trigonal AsAl3B2N6 [P3m1, no. 156] / PET-MAD-S 1.6 (machine-learned potential) (remark: without LO-TO splitting) / highest-frequency Γ mode without LO–TO splitting: 1064 1/cm
rhombohedral CrMn3Ge4 [R3, no. 146], -2.4% strain applied along the [0001] axis / GGA-PBE / near-Fermi-level density of states (DOS, window half-width ≈ 0.2 eV): 0.710 states/eV per atom / spin polarization ratio near the Fermi energy: 19.48 % / largest atomic spin magnetic moment: 2.027 Bohr magnetons / E(ε) − E(0): 3.362 meV per atom / σ_uniaxial (tensile > 0): -3.074 GPa
tetragonal MgHgZn2Te4 [P-4m2, no. 115] / HSE / calculated minimum direct band gap: 1.574 eV
rutile FeF2 [P42/mnm] / r²SCAN / largest atomic spin magnetic moment: 3.409 Bohr magnetons [expt.: ordered moment = 4.05 μB (rutile, powder, for Fe, neutron diffraction)]
TaNbP2 [P-6m2], +0.75% biaxial strain in the (0001) plane / revPBE (remark: doubtful) / near-Fermi-level density of states (DOS, window half-width ≈ 0.2 eV): 0.181 states/eV per atom
orthorhombic TaRuIrCo [Pmmm, no. 47], -0.8% strain applied along the [100] axis / GGA-PBEsol / mean atomic volume: 13.6 Å^3/atom
trigonal ordered CdS0.5Se0.5 [P3m1, no. 156], under 10 GPa / PET-OMat-S (machine-learned potential) / mean atomic volume: 23.3 Å^3/atom
GaAlN2 [R-3m], at 12 GPa / GGA-PBEsol / unit-cell parameter a: 2.883 Å / c-axis lattice parameter: 14.12 Å / theoretical density: 6.113 g/cc / ⟨dNN⟩: 2.025 Å / min. Ga–1NN distance: 2.067 Å / longest Ga–neighbour distance in the first coordination sphere: 2.067 Å
rhombohedral GaP [R-3m, no. 166], under biaxial strain of +2% in the (11-20) plane / PET-OMAD-S (machine-learned potential) / E(ε) − E(0): 7.979 meV per atom / half-trace of the in-plane stress tensor (compression negative): 3.083 GPa
MoS2, sheet, in-plane uniaxial ε = +1.5%, ⊥ shortest lattice translation / GGA-PBE / electron affinity (EA): 4.34 eV
4H-SiC [P63mc, no. 186], under 2 GPa / GGA-PBEsol / unit-cell parameter a: 3.069 Å / c-axis lattice parameter: 10.04 Å / theoretical density: 3.252 g/cc / ⟨dNN⟩: 1.879 Å / min. C–1NN distance: 1.878 Å / longest C–neighbour distance in the first coordination sphere: 1.889 Å [expt.: SiC (4H, P63mc) at ambient pressure: a = 3.08 Å (may contain about 1 at% Al, X-ray diffraction), density = 3.2 g/cm³]
orthorhombic HfVSe4 [Cmmm, no. 65] / WC (remark: doubtful: it includes the strain energy of another functional's geometry) / E_f: -0.85 eV/atom